Computed values

Task: estimate the hybrid DFT (HSE06) result for As₃PS₆ (P1, no. 1).
Answer: calculated direct band gap 2.53 eV

Task: estimate the hybrid DFT (HSE06) result for TiWB₂O₈ (I4̄, no. 82).
Answer: calculated direct band gap 3.47 eV and calculated SOC-corrected band gap 3.34 eV

Q: What does hybrid DFT (HSE06) give for HgBr (I4/mmm, no. 139)?
A: The calculated direct band gap is 3.41 eV.

Task: estimate the r2SCAN+rVV10 result for YAcBr₆ (P6̄, no. 174).
Answer: calculated direct band gap 3.98 eV

Task: estimate the hybrid DFT (HSE06) result for Na₂(BF₄)(BH₄) (P4̄2m, no. 111).
Answer: calculated direct band gap 7.57 eV

Q: What does HSE06+D3 give for Cu₉Ga₁₃S₂₄ (P4̄, no. 81)?
A: The calculated direct band gap is 1.78 eV, the crystal density is 4.35 g/cm3 and the decomposition energy (negative if stable) is 5 meV per atom.

Q: What does hybrid DFT (HSE06) give for NiCrO₄ (Cmcm, no. 63)?
A: The calculated direct band gap is 2.95 eV.

Task: estimate the r2SCAN+rVV10 result for PbCl2-type BaF₂.
Answer: calculated direct band gap 7.72 eV
When BaF2 (fluorite, Fm-3m) is measured, the smallest direct gap is 11.0 eV (single crystal, Γ15-Γ1 interband transition, above exciton peak, reflection spectra).

Q: What does hybrid DFT (HSE06) give for CsAc₂CuSeS₃ (Cmcm, no. 63)?
A: The calculated direct band gap is 2.40 eV.

Task: estimate the hybrid DFT (HSE06) result for Ca₂ScSbO₆ (R3, no. 146).
Answer: calculated direct band gap 5.91 eV

Task: estimate the hybrid DFT (HSE06) result for RaGaSiH (P3m1, no. 156).
Answer: calculated direct band gap 1.42 eV

Q: What does hybrid DFT (HSE06) give for CdInPS (Pmn2₁, no. 31)?
A: The calculated direct band gap is 1.51 eV, the crystal density is 4.71 g/cm3 and the decomposition energy (negative if stable) is 16 meV per atom.

Q: What does hybrid DFT (HSE06) give for TaNbSe₂Cl₂ (Pmn2₁, no. 31)?
A: The calculated direct band gap is 1.37 eV.

Q: What does hybrid DFT (HSE06) give for LuWSe₂Br₃ (P3̄, no. 147)?
A: The calculated direct band gap is 1.82 eV.

Task: estimate the r2SCANh result for Tb3CuGeO7 (P63) (remark: 4f levels left out).
Answer: calculated direct band gap 3.23 eV

Task: estimate the DFT (r2SCAN) result for BeAl₂O₄ (R32, no. 155).
Answer: calculated direct band gap 5.01 eV
As measured, BeAl2O4 (Pnma) has a band gap of 9.0 eV (single crystal, 300 K, estimate from VUV reflection and luminescence excitation spectra).

Task: estimate the DFT (r2SCAN) result for RbNa₃HF₃ (Pm3̄m, no. 221).
Answer: calculated direct band gap 5.45 eV

Task: estimate the hybrid DFT (HSE06) result for Cu2HgTeI2 (Cmc21).
Answer: calculated direct band gap 2.01 eV

Task: estimate the hybrid DFT (HSE06) result for cubic perovskite TlMnCl₃.
Answer: calculated direct band gap 5.08 eV

Q: What does r2SCAN+D4 give for MoO₂S (Amm2, no. 38)?
A: The calculated direct band gap is 0.30 eV.

Task: estimate the hybrid DFT (HSE06) result for Ba₃ZrTi₂O₉ (Cm, no. 8).
Answer: calculated direct band gap 3.90 eV

Q: What does hybrid DFT (HSE06) give for wolframite-type InTaO₄?
A: The calculated direct band gap is 5.50 eV.

Q: What does hybrid DFT (HSE06) give for villiaumite (NaF)?
A: The calculated direct band gap is 8.64 eV.
As measured, it has a band gap of 11.5 eV.

Q: What does hybrid DFT (HSE06) give for NaReP2 (P63/mmc)?
A: The calculated direct band gap is 1.57 eV.